DFT results

Crystal & Space group & System & Functional & Result & observed \\
\hline
CrFeLa2O6 & P21/c & - & r2SCAN+rVV10 & magnetic moment 0.20 μB per atom & - \\
KYThTe4 & P21/m & - & r2SCAN+rVV10 & atomic volume 37.1 Å^3/atom & - \\
AgCsCl2 & I4/mcm & - & HSE06 & theoretical smallest direct gap 3.84 eV & - \\
MnBeF4 & I41/amd & - & r2SCAN+U, quasi-harmonic to first order & orientation-averaged CLTE at 300 K calculated with r²SCAN+U 9.9 10⁻⁶/K; mean α_L (r²SCAN+U, 300–1000 K) 11.8 10⁻⁶/K; mode-averaged Gruneisen parameter ⟨γ⟩ at T = 300 K calculated with r²SCAN+U 0.97; isochoric thermal pressure coefficient γ_V at 300 K from r2SCAN with a Hubbard U correction 2.86 MPa/K & - \\
lutetium oxychloride (LuOCl) & R-3m & - & PBE & magnetic moment 0.00 μB per atom & - \\
MgCaF4 & C2/c & - & r2SCAN & bulk modulus 85 GPa & - \\
zirconium dichloride (ZrCl2) & R-3 & - & r2SCAN+D4 & formation energy -1.95 eV per atom & ZrCl2 (phase not stated): formation enthalpy -502 kJ/mol (298.15 K) \\
BaGe2P2 & P42mc & - & r2SCAN & shear elastic modulus 35 GPa; E 86 GPa & - \\
KIrPtB2 & Fdd2 & - & PBE & theoretical density 9.52 g/cm^3; ΔE vs. competing phases -48 meV per atom; cohesive energy per atom 5.49 eV per atom; DOS at the Fermi level 0.14 per eV per atom & - \\
lithium nickel oxide (LiNiO2) & P2/c & - & r2SCAN & magnetic moment 0.00 μB per atom & - \\
RhCo2Fe3Si2 & P-4m2 & - & r2SCAN & theoretical density 8.03 g/cm^3; ΔE vs. competing phases 20 meV per atom; cohesive energy per atom 5.20 eV per atom; DOS at the Fermi level 0.18 per eV per atom & - \\
NbCu4S4Cl & P21 & - & r2SCAN+rVV10 & formation energy -0.66 eV per atom & - \\
Co3CeP2 & P6/mmm & - & r2SCAN & formation energy -0.66 eV per atom & - \\
HfRb2CsF7 & P4/mbm & compare: mixture & RPBE & volume calculated with the RPBE functional 23.47 Å^3/atom; energy of formation E_f at the RPBE level -3.211 eV per atom & - \\
tin selenohypodiphosphate (Sn2P2Se6) & R-3 & - & HSE06+D3 & theoretical energy gap 1.39 eV & Sn2P2Se6 (Pc): band gap 2.0 eV (77 K) \\
AuPtGd & Pnma & - & r2SCAN & atomic volume 20.9 Å^3/atom & - \\
AuAgBr4 & I4/mcm & - & rev-vdW-DF2 & atomic volume 27.3 Å^3/atom & - \\
CsCrC2O6 & R-3 & - & r2SCAN+U & mean linear CTE at 300 K (r2SCAN+U, full QHA) 11.8 10⁻⁶/K; absolute ratio of negative to positive phonon contributions to thermal expansion at 300 K (r2SCAN+U) 0.0 % & - \\
CoMnBaP2 & P4/nmm & - & r2SCAN & theoretical density 5.34 g/cm^3; ΔE vs. competing phases 15 meV per atom; cohesive energy per atom 4.29 eV per atom; DOS at the Fermi level 0.19 per eV per atom & - \\
Ra2AcTaO6 & I4/m & - & r2SCANh & theoretical smallest direct gap 4.99 eV; theoretical density 9.20 g/cm^3; ΔE vs. competing phases -16 meV per atom & - \\
potassium phosphide (K3P) & P63cm & - & HSEsol & theoretical smallest direct gap 0.94 eV; theoretical density 1.81 g/cm^3; ΔE vs. competing phases -11 meV per atom & - \\
Ti2LiF6 & F222 & - & r2SCAN+U & theoretical density 2.84 g/cm^3; ΔE vs. competing phases 121 meV per atom & - \\
AlMnBeO4 & P21 & - & r2SCAN+U & theoretical density 4.18 g/cm^3; ΔE vs. competing phases 35 meV per atom & - \\
CaSiO4H2 & Cc & - & r2SCAN+rVV10 & formation energy -2.48 eV per atom & - \\